Computed values

Gd substituting for Bi in Bi2O2Se in I4/mmm (1 in 10) was studied in optPBE-vdW, where its computed largest spacing between adjacent energy levels near the Fermi level equals 0.800 eV and its computed E_LUMO − E_HOMO equals 0.800 eV.
A neutral Zn-on-Be antisite in BaBe2ZnB2O6F2 in P-3 (42-atom cell) was studied in B3LYP, where its computed largest spacing between adjacent energy levels near the Fermi level equals 7.115 eV and its computed E_LUMO − E_HOMO equals 7.115 eV.
Ru_Mg in B8 magnesium telluride (sublattice concentration 1/24) was studied in DD-r2SCANH, where its computed largest spacing between adjacent energy levels near the Fermi level equals 2.119 eV and its computed E_LUMO − E_HOMO equals 2.119 eV. In the lab, undoped MgTe (phase not stated) shows a band gap of 3.6 eV.
strontium tungsten oxide in C2/c was studied in r²SCAN, where its computed largest spacing between adjacent energy levels near the Fermi level equals 4.843 eV and its computed E_LUMO − E_HOMO equals 4.843 eV.
Within r²SCAN, Fe substituting for Ge in post-perovskite MgGeO3 in Cmcm (16.7% Fe) (remark: doubtful) is found to have a computed largest spacing between adjacent energy levels near the Fermi level of 1.195 eV. In experiments on undoped MgGeO3 (Pbca), the optical gap is 5.68 eV (polycrystal, 295 K, diffuse reflectance).
Within HSE, Zn3AsBr2I in Pm is found to have a computed largest spacing between adjacent energy levels near the Fermi level of 2.369 eV and a computed E_LUMO − E_HOMO of 2.369 eV.
NiTa2O6 in P42/mnm was studied in HISS, where its computed largest spacing between adjacent energy levels near the Fermi level equals 5.123 eV, its computed E_LUMO − E_HOMO equals 5.123 eV and its max. atomic spin moment m_s equals 1.781 μB. Experimentally, it has an ordered moment of 1.93 μB (for Ni, at 2 K, by neutron diffraction, on a powder).
Neutral Te_i in LaAuSTe in Pbcm (periodic cell with 32 atoms) was studied in HSE, where its computed largest spacing between adjacent energy levels near the Fermi level equals 1.233 eV and its computed E_LUMO − E_HOMO equals 1.233 eV.